Computed values

NaMnO2 (sodium manganese(III) oxide) (P-1, No. 2), -3% biaxial strain parallel to (001); MACE-MPA-0+D3(BJ) (machine-learned potential); energy relative to the unstrained structure: 21.14 meV/atom; mean in-plane stress (negative in compression): -10.80 GPa
ZnCuO2 (P3m1, No. 156); PBE+U (remark: doubtful: it includes the strain energy of another functional's geometry); relative energy E_rel (reference: R3m structure): -0.27 meV/atom
MoW4V3Zr2 (Cmm2, No. 35), ε_[010] = +2%, uniaxial; r2SCAN; a-axis lattice constant: 3.131 Å; b-axis length: 4.692 Å; lattice parameter c: 22.05 Å; density ρ: 11.96 g cm⁻³; average nearest-neighbor distance ⟨d_NN⟩: 2.613 Å; minimum first-shell coordination distance d_min of V: 2.526 Å
GaIn2ScO6 (R3, No. 146), -2.4% biaxial strain parallel to (0001); PBE; strain perpendicular to the (0001) plane: 2.244 %
TaSbO5 (I4mm, No. 107), pressure: 5 GPa; MACE-MPA-0 (machine-learned potential); volume per atom: 18 Å³ per atom
ordered Sn0.25Si1.75GeC (P3m1, No. 156), -1.6% biaxial strain parallel to (0001); PET-OMat-S (machine-learned potential); energy relative to the unstrained structure: 4.303 meV/atom; mean in-plane stress (negative in compression): -2.606 GPa
h-boron nitride (P63/mmc, No. 194), ε_[1-100] = +1.5%, uniaxial; GFN1-xTB (tight binding); volume per atom: 9 Å³ per atom; vs expt.: unstrained BN (P63/mmc): volume 9.04 Å³/atom (diffraction)
PbMgSSe (R3m, No. 160), -0.8% biaxial strain parallel to (11-20); PBE; strain perpendicular to the (11-20) plane: 0.691 %
La2BeSb2S (P-6m2, No. 187); HSE06; theoretical band-gap energy: 0.8 eV
MoReSe4 (Cm); rev-vdW-DF2; volume per atom: 20 Å³ per atom
Pt3TeSSe4, two-dimensional (2D) nanosheet, uniaxially strained by +1.6% along a shortest lattice vector; HSE06@PBE; theoretical band-gap energy: 1.7 eV
ordered Cd0.5Zn0.5Se0.5Te0.5 (P3m1, No. 156), ε_[11-20] = +0.8%, uniaxial; HSE06@PBE; theoretical minimum direct band gap: 1.534 eV
AgCs5Se3 (P-62m, No. 189); PBE; directionally averaged hole effective mass (harmonic mean): 2.057 m_0
Cu2Ir (I4/mmm, No. 139), -0.5% biaxial strain parallel to (110); CHGNet 0.3.0 (machine-learned potential); energy relative to the unstrained structure: 0.294 meV/atom; mean in-plane stress (negative in compression): -0.751 GPa
TaInAg2O5 (P4mm, No. 99); r2SCAN; volume per atom: 14 Å³ per atom
TiGe2O6 (C222, No. 21); PBEsol (remark: without LO-TO splitting); ω_max(Γ): 996 cm⁻¹
AgAl (Pmmn); PET-MAD-S 1.6 (machine-learned potential); lowest optical-branch frequency at the BZ center (negative for an imaginary mode): 92.50 cm⁻¹
Eu2BO3I (P21/c, No. 14); PBE+U; maximum site-projected spin moment: 6.730 μ_B
HfTaSr2O6 (P4/mmm, No. 123), pressure: 5 GPa; PET-OMAD-S (machine-learned potential); volume per atom: 13 Å³ per atom
ordered Ge0.5Si2.5N4 (Pm, No. 6), -2.4% biaxial strain parallel to (010); LDA (remark: doubtful); energy relative to the unstrained structure: 21.31 meV/atom
ZrSeTe, sheet; WC; theoretical band-gap energy: 0.0 eV
SnAuLa (P63mc, No. 186), constrained to the LaAuGe lattice; PBE; theoretical band-gap energy: 0.0 eV
Ga3AlS6 (Cm); HSE06@PBE; theoretical minimum direct band gap: 2.052 eV
Mn2Ti (P63/mmc, No. 194), +2.4% biaxial strain parallel to (0001); PBE (remark: doubtful); maximum site-projected spin moment: 0.652 μ_B